First-principles data

Crystal & Symmetry & Theory & Volume [Å³ per atom] & lab value \\
\hline
Co2TiP6 & P21/c, No. 14 & GGA-PBEsol & 13.8 & - \\
Zr3Sc7Si6 & Amm2, No. 38 & r²SCAN & 19.4 & - \\
LiKS & P4/nmm, No. 129 & r²SCAN & 21.5 & - \\
ZrNi2Sb & P63/mmc, No. 194 & r²SCAN & 15.8 & - \\
Tl2RbBSe3 & P213, No. 198 & r2SCAN+rVV10 & 30.3 & - \\
Al2CaSi2 & P-3m1, No. 164 & r²SCAN & 21.0 & volume 21.11 Å³/atom (diffraction) \\
Sr2Rb4Sb2O & I4/mmm, No. 139 & GGA-PBEsol & 31.8 & - \\
La2Ca3Ge3 & P63/mcm, No. 193 & r²SCAN & 30.0 & - \\
IrCaSb & F-43m, No. 216 & r²SCAN & 23.2 & - \\
TcNb & Pm-3m, No. 221 & r²SCAN & 16.0 & - \\
Sr2C7P & P-1 & r2SCAN+rVV10 & 15.4 & - \\
Pt3PdS4 & Cmmm, No. 65 & r2SCAN+rVV10 & 18.5 & - \\